DFT results

rhombohedral NaRhF₆ [R3̄], -0.5% biaxial strain in the (0001) plane | HSE06 | largest spin moment on one atom: 1.364 μB
monoclinic Na₂CuF₄ [P2₁/c], +2.4% biaxial strain in the (010) plane | PBEsol | largest spin moment on one atom: 0.700 μB | energy relative to the unstrained cell: 2.815 meV/atom | mean in-plane stress, positive in tension: 1.723 GPa
monoclinic Rb₄IrS₄ [C2/m] | HSE06 (remark: not the ground state) | largest spin moment on one atom: 1.476 μB
Gd2MoO6 [I-42m] | PBEsol+SOC | largest spin moment on one atom: 6.742 μB | largest orbital moment on one atom, in size: 0.017 μB
Sr2La2NiW2O12 [R-3m] | r²SCAN | largest spin moment on one atom: 1.649 μB [measured: Sr2La2NiW2O12 (R-3): ordered moment 1.84 μB (for Ni, 1.7 K, neutron powder diffraction)]
BiI3-type FeCl₃ | rev-vdW-DF2 (remark: not the ground state) | largest spin moment on one atom: 3.825 μB [measured: ordered moment 4.3 μB (for Fe, 4.2 K, neutron diffraction)]
orthorhombic IrCr₂SbO₈ [Cmmm], +1.5% uniaxial strain along [001] | HSE06 (remark: doubtful) | largest spin moment on one atom: 2.804 μB
orthorhombic MnPdP [Pmmn], spins parallel | LDA+SOC | largest spin moment on one atom: 1.682 μB | largest orbital moment on one atom, in size: 0.009 μB
cubic LaCoO₃ [Pm3̄m] | HLE17 (remark: doubtful) | largest spin moment on one atom: 1.595 μB
SrCuCrS3 [P21/m], spins up-down-up-down | WC | largest spin moment on one atom: 2.558 μB | energy relative to the parallel start: 14.73 meV per Cr atom
tetragonal CoNb₂O₆ [P4₂/mnm] | HSE06 | largest spin moment on one atom: 2.708 μB
orthorhombic Cu₂CoI₄ [Fmm2] | PBEsol | largest spin moment on one atom: 2.096 μB
K3ErV2O8 [P-3m1] | PBEsol0 | largest spin moment on one atom: 2.965 μB
HfZrVS6 [P3m1], +6.75% shear strain between [11-20] and [1-100] | rev-vdW-DF2 | largest spin moment on one atom: 1.097 μB | energy relative to the unstrained cell: 12.49 meV/atom | shear stress: 3.292 GPa
orthorhombic MnBBiO [Pmc2₁] | HSE06 | largest spin moment on one atom: 4.169 μB
cubic perovskite AgNiF₃ | r2SCAN0 | largest spin moment on one atom: 1.811 μB
trigonal BaMnWO₆ [P312] | WC | largest spin moment on one atom: 2.683 μB
monoclinic ordered NiMo₀.₇₅W₀.₂₅O₄ [C2] | vdW-DF-cx | largest spin moment on one atom: 1.494 μB
tetragonal NdCu₂BiO₂Se₂ [P4mm] | r2SCAN+SOC | largest spin moment on one atom: 2.791 μB | largest orbital moment on one atom, in size: 0.709 μB
trigonal Cs₂ReF₆ [P3̄m1], +1.5% biaxial strain in the (0001) plane, other dimensions held | OFR2 | largest spin moment on one atom: 2.509 μB
tetragonal K₂MnCl₄Br₂ [I4/mmm], +1.2% uniaxial strain along [001] | WC | largest spin moment on one atom: 2.936 μB
monoclinic FeCr₂Te₄ [C2/m] | HSE06 | largest spin moment on one atom: 3.337 μB
monoclinic SrMg₂NiF₈ [P2/m], spins parallel | PBEsol | largest spin moment on one atom: 1.653 μB
TiBrI2 [Ama2], +3% uniaxial strain along [010], other dimensions held | HSE06+D3(BJ) | largest spin moment on one atom: 0.930 μB